DFT results

Formula & Symmetry & Case & Theory & V/N [A^3/atom] & lab value \\
\hline
rhombohedral KLaTe2 & R-3m, rhombohedral & - & PET-MAD-S 1.6 (machine-learned potential) & 39.0 & volume = 38.36 Å³/atom (diffraction) \\
rutile SnO2 & - & Pnnm starting model & DFT-PBEsol & 12.2 & volume = 11.91 Å³/atom (diffraction) \\